{"compound": "Co₂Ga₃", "space_group": "No. 116", "method": "SevenNet-0 (machine-learned potential)", "ΔE_f [eV/atom]": -0.19}
{"compound": "BaIr₂Ga₅", "space_group": "No. 71", "method": "r2SCAN", "ΔE_f [eV/atom]": -0.56}
{"compound": "HfV₄C₅", "space_group": "No. 166", "method": "SevenNet-l3i5 (machine-learned potential)", "ΔE_f [eV/atom]": -0.53}
{"compound": "TlAsP₂S₆", "space_group": "No. 4", "method": "PBEsol", "ΔE_f [eV/atom]": -0.27}
{"compound": "ZnAl2SiN4", "space_group": "I-42m", "method": "PET-MAD-S 1.6 (machine-learned potential)", "ΔE_f [eV/atom]": -1.33}
{"compound": "BaPbI", "space_group": "No. 166", "method": "HSE06+D3(BJ)", "ΔE_f [eV/atom]": -1.41}
{"compound": "C₂HgN₂O₂", "space_group": "No. 64", "method": "mBEEF", "remark": "doubtful: it includes the strain energy of another functional's geometry", "ΔE_f [eV/atom]": 0.37, "measured": "formation enthalpy = 267.7 kJ/mol"}
{"compound": "Pd₇Sn", "space_group": "No. 225", "method": "PBEsol", "ΔE_f [eV/atom]": -0.28}
{"compound": "Sc4Ag2NiAl", "space_group": "R-3m", "method": "PBEsol", "ΔE_f [eV/atom]": -0.38}
{"compound": "europium diselenide (EuSe₂)", "space_group": "No. 139", "method": "PBEsol", "ΔE_f [eV/atom]": -1.48}
{"compound": "Cd₂Al₂S₄Se", "space_group": "No. 164", "method": "PBEsol+D3(BJ)", "remark": "doubtful: it includes the strain energy of another functional's geometry", "ΔE_f [eV/atom]": -0.83}
{"compound": "CaAu₄Sn", "space_group": "No. 216", "method": "PBEsol", "ΔE_f [eV/atom]": -0.42}
{"compound": "Y₂Hf₃TiRh₆", "space_group": "No. 107", "method": "PBEsol", "ΔE_f [eV/atom]": -0.82}
{"compound": "Ni₃AgCu₂In₂", "space_group": "No. 160", "method": "r2SCAN", "ΔE_f [eV/atom]": 0.04}
{"compound": "molybdenum(IV) selenide (MoSe₂)", "space_group": "No. 12", "method": "vdW-DF2", "ΔE_f [eV/atom]": -0.49, "measured": "MoSe2 (P63/mmc): formation enthalpy = -234.2 kJ/mol (powder, 298.15 K, fluorine-combustion calorimetry)"}
{"compound": "Hf₄Pt₄TlInSb₂", "space_group": "No. 82", "method": "LDA", "remark": "doubtful: it includes the strain energy of another functional's geometry", "ΔE_f [eV/atom]": -0.87}
{"compound": "Ag2NiAl4", "space_group": "R-3m", "method": "r2SCAN", "ΔE_f [eV/atom]": -0.13}
{"compound": "Al₂B₂PAs₃", "space_group": "No. 8", "method": "r2SCAN", "ΔE_f [eV/atom]": -0.18}
{"compound": "Ti₃TaCu₃", "space_group": "No. 160", "method": "PBEsol", "ΔE_f [eV/atom]": 0.13}
{"compound": "ordered Zr₀.₅Ti₀.₅O₂", "space_group": "No. 47", "method": "r²SCAN+rVV10", "remark": "doubtful: it includes the strain energy of another functional's geometry", "ΔE_f [eV/atom]": -3.54, "measured": "ZrTiO4 (alloy, Pbcn): formation enthalpy = -2024 kJ/mol (298 K, oxide-melt solution calorimetry)"}
{"compound": "FePdSe4", "space_group": "P-1", "method": "r²SCAN+rVV10", "remark": "doubtful: it includes the strain energy of another functional's geometry", "ΔE_f [eV/atom]": -0.26}
{"compound": "InSbSSe₂", "space_group": "No. 156", "method": "r²SCAN+D3(BJ)", "ΔE_f [eV/atom]": -0.51}
{"compound": "MgCd₄SeTe₄", "space_group": "No. 160", "method": "LDA", "remark": "doubtful: it includes the strain energy of another functional's geometry", "ΔE_f [eV/atom]": -0.41}
{"compound": "Ba₂OsBiO₆", "space_group": "No. 148", "method": "MACE-MPA-0 (machine-learned potential)", "ΔE_f [eV/atom]": -1.97}
{"compound": "Na₄Ga₃Ge", "space_group": "No. 25", "method": "r2SCAN", "remark": "doubtful: it relaxed to a cell whose proportions differ from the given one's by over 8%", "ΔE_f [eV/atom]": -0.08}
{"compound": "Lu8AsP3Sb4", "space_group": "I4/mmm", "method": "HSE06", "remark": "doubtful: it includes the strain energy of another functional's geometry", "ΔE_f [eV/atom]": -1.38}
{"compound": "Ba2TbSbO6", "space_group": "Fm-3m", "method": "PBEsol", "ΔE_f [eV/atom]": -2.79}
{"compound": "In₂Al₆As₇P", "space_group": "No. 156", "method": "HSE06", "remark": "doubtful: it includes the strain energy of another functional's geometry", "ΔE_f [eV/atom]": -0.55}
{"compound": "Pb2HgZnSe4", "space_group": "Pm", "method": "PBEsol", "ΔE_f [eV/atom]": -0.35}
{"compound": "Cu4CoAl5", "space_group": "P4/mmm", "method": "rMS-RPBEl", "remark": "doubtful: it includes the strain energy of another functional's geometry", "ΔE_f [eV/atom]": -0.31}
{"compound": "Zr₄VN₅", "space_group": "No. 166", "method": "WC", "remark": "doubtful: it includes the strain energy of another functional's geometry", "ΔE_f [eV/atom]": -1.97}
{"compound": "CdZnTiSe₄", "space_group": "No. 82", "method": "MACE-MPA-0 (machine-learned potential)", "ΔE_f [eV/atom]": -0.74}